Calculated properties

When K2ZnS2 (Ibam) is measured, the optical gap is 3.9 eV (powder, diffuse reflectance). HSE06 predicts that K₂ZnS₂ (space group Ibam) has a calculated smallest valence-to-conduction band separation at the same k-point of 3.91 eV. r2SCAN gives K₂MgPdF₆ (space group P4/mmm) a calculated smallest valence-to-conduction band separation at the same k-point of 1.94 eV.